With PBEsol0, we obtain for Al2Ge2O7 (space group C2/c) a theoretical band gap of 6.24 eV.

With DFT-PBEsol, we obtain for ScAsO3 (space group R3m) a theoretical band gap of 3.96 eV.

Calculations on the (10-10) surface of SrCu₂Sn (space group P6₃/mmc) (slab thickness = 7.6 Å) with DFT-HSE06 yield a theoretical band gap of 0.00 eV.

With DFT-PBEsol, we obtain for the (11-20) surface of Ir2Co3Ag (space group P3m1) (6.6 Å film) a theoretical band gap of 0.00 eV.

With DFT-HSE06, we obtain for the (11-20) surface of Mg2Pb3S3Se2 (space group R-3m) (4.0 Å film) a theoretical band gap of 3.13 eV.

Calculations on Pd₃Au₂SnAs₂ (space group Cm) with rev-vdW-DF2 yield a theoretical band gap of 0.00 eV.

Calculations on the (100) surface of Sc₅SeS₅ (space group C2/m) (slab thickness = 5.5 Å) with v2-sregTM yield a theoretical band gap of 0.00 eV.

With DD-PBE0, we obtain for hafnium dichloride (space group Cm) a theoretical band gap of 1.32 eV.

Calculations on the (100) surface of dicalcium cuprate (space group Immm) (slab thickness = 9.7 Å) with DFT-HSE06 yield a theoretical band gap of 0.00 eV. In experiments on bulk Ca2CuO3 (Immm), the band gap is 1.7 eV (electron spectroscopy).

Calculations on CsRbCu2F6 (space group I422) with DFT-HSE06 yield a theoretical band gap of 0.00 eV.

With DFT-r2SCAN, we obtain for CdHg₂Se₂Te (space group Cmc2₁) (remark: doubtful: the gap is so narrow that the bands may be crossed or inverted) a theoretical band gap of 0.04 eV.

Calculations on the (100) surface of Cs₂CuAuCl₆ (space group I4/mmm) (slab thickness = 7.1 Å) with DFT-HSE06 yield a theoretical band gap of 2.03 eV.

Calculations on Cs₂BaI₄ (space group C2/m) with DFT-HSE06 yield a theoretical band gap of 4.47 eV.

With r²SCAN0, we obtain for Ga₄C₃ (space group C2/m) a theoretical band gap of 1.91 eV.

Calculations on a (100) film of Hf₂TaSi₂ (thickness t ≈ 14 Å (ordered-cell indices)) with DFT-HSE06 yield a theoretical band gap of 0.00 eV.

With SCAN+rVV10, we obtain for SrPtO3 (space group R-3) a theoretical band gap of 1.85 eV.